ScCuS2 (P3m1): calculated and measured properties

### Lattice constant c
| source | value | notes |
|---|---|---|
| DFT (PBEsol) | 5.917 Å | calculated |
| HSE06 hybrid DFT | 6.074 Å | calculated |
| DFT (PBE) | 6.025 Å | calculated |
| r2SCAN meta-GGA | 5.998 Å | calculated |
| expt. | 6.098 Å | diffraction |
| expt. | 6.099 Å | trigonal |

### Volume
| source | value | notes |
|---|---|---|
| revPBE | 18.89 Å³/atom | calculated |
| PET-MAD-S 1.6 (machine-learned potential) | 18.17 Å³/atom | calculated |
| r2SCAN meta-GGA | 18.11 Å³/atom | calculated |
| HSEsol | 17.79 Å³/atom | calculated |
| DFT-LDA | 16.99 Å³/atom | calculated |
| SevenNet-0 (machine-learned potential) | 18.39 Å³/atom | calculated |
| vdW-DF2 | 19.9 Å³/atom | calculated |
| DFT (PBE) | 18.36 Å³/atom | calculated |
| SevenNet-l3i5 (machine-learned potential) | 18.31 Å³/atom | calculated |
| HSE06 hybrid DFT | 18.41 Å³/atom | calculated |
| HISS+SOC | 18.4 Å³/atom | calculated |
| PET-OMat-S+D3(BJ) (machine-learned potential) | 17.57 Å³/atom | calculated |
| DFT (PBEsol) | 17.51 Å³/atom | calculated |
| r2SCAN+D3(BJ)-ATM | 17.87 Å³/atom | calculated |
| expt. | 18.40 Å³/atom | diffraction |

### Direct gap
| source | value | notes |
|---|---|---|
| DFT (PBE) | 1.51 eV | calculated |
| BLYP | 1.51 eV | calculated |
| optB88-vdW | 1.50 eV | calculated |
| rSCAN | 1.79 eV | calculated |
| revPBE | 1.54 eV | calculated |
| r2SCAN+D3(BJ)-ATM | 1.74 eV | calculated |
| GW (G₀W₀@PBEsol) | 2.53 eV | calculated |
| HSE06 hybrid DFT | 2.68 eV | calculated |
| DFT (PBEsol) | 1.49 eV | calculated |
| r2SCAN meta-GGA | 1.74 eV | calculated |
| GW (G₀W₀@LDA) | 2.55 eV | calculated |
| PBE0 | 3.21 eV | calculated |
| PBE+U | 1.89 eV | calculated |
| r2SCAN+D4 | 1.74 eV | calculated |
| expt. | 2.3 eV | smallest direct gap, optical absorption |

### Band gap
| source | value | notes |
|---|---|---|
| GW (G₀W₀@PBEsol) | 1.75 eV | calculated |
| PBE+U | 1.28 eV | calculated |
| DFT-LDA | 0.69 eV | calculated |
| GW (G₀W₀@r2SCAN) | 1.72 eV | calculated |
| RPBE | 0.99 eV | calculated |
| HISS | 2.35 eV | calculated |
| GW (G₀W₀@PBE) | 1.72 eV | calculated |
| r2SCAN meta-GGA | 1.09 eV | calculated |
| PBE0 | 2.43 eV | calculated |
| DFT (PBE) | 0.87 eV | calculated |
| r2SCAN+D3(BJ)-ATM | 1.06 eV | calculated |
| HSE06 hybrid DFT | 1.89 eV | calculated |
| GW (G₀W₀@LDA) | 1.80 eV | calculated |
| WC | 0.77 eV | calculated |
| expt. | 2.05 eV | powder, diffuse reflection spectroscopy |
| expt. | 1.8 eV | optical absorption |

### Lattice constant a
| source | value | notes |
|---|---|---|
| HSE06 hybrid DFT | 3.741 Å | calculated |
| DFT (PBE) | 3.755 Å | calculated |
| r2SCAN meta-GGA | 3.734 Å | calculated |
| DFT (PBEsol) | 3.702 Å | calculated |
| expt. | 3.729 Å | trigonal |
| expt. | 3.733 Å | trigonal, single crystal |